DFT results

When antifluorite disodium telluride is calculated with optB88-vdW, the energy of formation is -1.00 eV per atom. Measurements on it find a formation enthalpy of -351.3 kJ/mol (298 K). When stannite CCoTS is calculated with LAK (remark: in its own antiferromagnetic order), the net moment is 0.00 μB per atom. We ran PBE0 on rock-salt SrS (Fm-3m) and found that its computed least direct gap is 4.69 eV. Experiment gives it a smallest direct gap of 4.83 eV (NaCl type, single crystal, 2 K, direct gap at X point). When trirutile cobalt(II) tantalate is calculated with PBE0, the spin moment of Co is 2.64 μB. We ran r²SCANh on scandium orthoaluminate perovskite and found that its isotropic shear modulus is 135 GPa, its isotropic Young's modulus is 341 GPa, its isotropic Poisson's ratio is 0.258, its elastic constant C11 is 473 GPa, its elastic constant C12 is 163 GPa and its elastic constant C13 is 143 GPa. When it is measured, the shear modulus is 140 GPa (perovskite, isotropic aggregate value). When zinc-blende GaSb (F-43m) is calculated with optB88-vdW (remark: without LO-TO splitting), the top optical phonon is 210 cm⁻¹. In the lab, it shows a highest zone-centre phonon of 226 cm⁻¹ (by Raman scattering, on a bulk sample). We ran PBE0 on monoclinic lanthanum orthophosphate (P2₁/c) and found that its electronic permittivity is 3.16. When cubic scandium trifluoride is calculated with LDA (remark: of the electrons alone, at long wavelengths), the refractive index is 1.51 and the birefringence is 0.000. In experiments on it, the refractive index is 1.401 (at 589 nm, only one index listed). We ran optB86b-vdW on orthorhombic neodymium ferrite (remark: in its own antiferromagnetic order; 4f moments left out) and found that its net moment is 0.00 μB per atom. We ran revPBE+D3 on 1T-platinum(IV) sulfide (P3̄m1) (remark: without LO-TO splitting) and found that its top optical phonon is 347 cm⁻¹. Experiment gives PtS2 (P-3m1) a highest zone-centre phonon of 343 cm⁻¹ (film, Raman). We ran HSE06 on rocksalt potassium iodide and found that its static permittivity is 5.5. In experiments on it, the static permittivity is 5.1. We ran optB88-vdW on monoclinic zirconium trisulphide (P2₁/m) and found that its computed least direct gap is 1.26 eV. In experiments on it, the smallest direct gap is 2.57 eV (ZrSe3 type, single crystal, E perpendicular to b, optical absorption).